{"formula": "NaAgMoO4", "sg": "C2/m", "xc": "r²SCAN", "bulk modulus [GPa]": 51}
{"formula": "YbAuGe", "sg": "P63/mmc", "xc": "GGA-PBE", "computed band gap [eV]": 0.00}
{"formula": "GeC4F3", "sg": "P2", "xc": "r²SCAN+rVV10", "energy of formation [eV/atom]": -1.20}
{"formula": "RbAs3F10", "sg": "Cm", "xc": "r²SCAN", "density [g/cm³]": 3.14, "energy above competing phases [meV/atom]": 40, "cohesive energy [eV/atom]": 3.67}
{"formula": "CsTlMo2F6", "sg": "C2", "xc": "r²SCAN+U", "volume [Å³/atom]": 19.2}
{"formula": "Mn7O8", "sg": "Fm-3m", "case": "double counting: following, kelvin: 600", "xc": "PBEsol+DMFT at 600 K, paramagnetic", "paramagnet's gap by DMFT [eV]": 3.3, "paramagnet's largest lasting local moment along one axis by DMFT [μB]": 4.8, "largest instantaneous local moment along one axis by DMFT [μB]": 4.85}
{"formula": "V2MoO6", "sg": "P42/mnm", "xc": "r²SCAN", "density [g/cm³]": 5.26, "cohesive energy [eV/atom]": 6.01, "states at Fermi level [per eV per atom]": 0.39}
{"formula": "V3Mn2", "sg": "P4/nmm", "xc": "r²SCAN", "energy of formation [eV/atom]": -0.13}
{"formula": "Mn3V3O8", "sg": "C2/m", "xc": "r²SCAN", "net moment [μB/atom]": 0.29}
{"formula": "thulium(III) sulfide", "sg": "Fddd", "xc": "HSE", "remark": "4f levels left out", "computed band gap [eV]": 2.68, "expt.": "Tm2S3 (cubic): band gap 2.43 eV"}
{"formula": "TiCrP", "sg": "Pnma", "xc": "r²SCAN", "bulk modulus [GPa]": 152}
{"formula": "TiCuAs", "sg": "P4/nmm", "xc": "r²SCAN", "density [g/cm³]": 7.16, "cohesive energy [eV/atom]": 4.40, "states at Fermi level [per eV per atom]": 0.405}
{"formula": "RbNa2Mo3As3", "sg": "P21/m", "case": "no spin", "xc": "r²SCAN", "bulk modulus [GPa]": 37}
{"formula": "B2As", "sg": "C2/m", "xc": "r²SCAN", "density [g/cm³]": 4.07, "energy above competing phases [meV/atom]": 11, "cohesive energy [eV/atom]": 5.24}
{"formula": "Mn2Ga3", "sg": "I4/mmm", "xc": "r²SCAN", "volume [Å³/atom]": 14.5}
{"formula": "Sr4SnI4", "sg": "C2/m", "xc": "r²SCAN", "net moment [μB/atom]": 0.00}
{"formula": "Tl3VO4", "sg": "P41", "xc": "r²SCAN", "density [g/cm³]": 7.71, "energy above competing phases [meV/atom]": -31, "cohesive energy [eV/atom]": 4.45}
{"formula": "YCuTe2", "sg": "P3m1", "xc": "r²SCANh", "computed least direct gap [eV]": 2.20, "density [g/cm³]": 5.98}
{"formula": "Ca2SiP4", "sg": "I-42d", "xc": "r²SCAN", "volume [Å³/atom]": 22.3}
{"formula": "CoAsO4", "sg": "Cmmm", "xc": "r²SCAN+U", "volume [Å³/atom]": 8.9}
{"formula": "LiNi2Al3", "sg": "P-3m1", "xc": "GGA-PBE", "energy of formation [eV/atom]": -0.53}
{"formula": "lanthanum chloride", "sg": "P6_3/mmc", "xc": "HSE", "computed band gap [eV]": 4.89, "expt.": "LaCl3 (P63/m): band gap 7.0 eV"}
{"formula": "Sc3Os3BeSi2", "sg": "P-62m", "xc": "r²SCAN", "shear modulus [GPa]": 106, "Young's modulus [GPa]": 266}
{"formula": "PbInHfF7", "sg": "Cm", "xc": "HSE", "computed band gap [eV]": 4.35}
{"formula": "HfTaCN", "sg": "P4/mmm", "xc": "r²SCAN", "volume [Å³/atom]": 11.4}
{"formula": "potassium hexafluorohafnate", "sg": "P-3m1", "xc": "HSE", "computed least direct gap [eV]": 9.52}
{"formula": "BaCu2TiS4", "sg": "Pma2", "xc": "GGA-PBE", "energy of formation [eV/atom]": -1.20}
{"formula": "K2AgRhF6", "sg": "Cc", "xc": "GGA-PBEsol", "density [g/cm³]": 4.25}
{"formula": "delafossite CuCoO2", "sg": "R-3m", "xc": "PET-OMAD", "rise of pressure for each kelvin at fixed volume and 300 K by a learned potential [MPa/K]": 3.66}
{"formula": "Cr2Ir3B4", "sg": "Cmmm", "xc": "r²SCAN", "bulk modulus [GPa]": 280}
{"formula": "copper diphosphide", "sg": "P2_1/c", "xc": "HSE", "volume [Å³/atom]": 16.2, "expt.": "volume 16.14 Å³/atom (diffraction)"}
{"formula": "CsPaTe3", "sg": "I4/mcm", "xc": "r²SCAN+rVV10", "energy of formation [eV/atom]": -1.14}